* BaPbO3 [Imma], pH: 7: a Pourbaix diagram (r2SCAN, with tabulated energies of ions and oxides) thermodynamic driving force for aqueous decomposition at pH 7 and a potential of 1.6 V 0.25 eV per atom, fraction of atoms, not counting oxygen and hydrogen, that pass into solution or the gas phase at pH 7 and a potential of 1.6 V 50 %, Pilling–Bedworth ratio for the O-containing solids formed at pH 7 and 1.6 V 0.5